crystal	space group	case	functional	mean atomic volume [Å³ per atom]	experimental value
AgInGa4S4Se4	P-42m	-	LDA	22.6	-
pyrochlore Lu2O7V2	-	external pressure of 3 GPa	r2SCAN	10.9	-
Ag	Fm-3m	+3% biaxial strain in the (111) plane	PET-MAD-S 1.6 (machine-learned potential)	18.1	unstrained Ag (Fm-3m): volume 16.87 Å³/atom (diffraction)
Bi2In2Si	C2/m, no. 12	-	PBEsol	27.4	-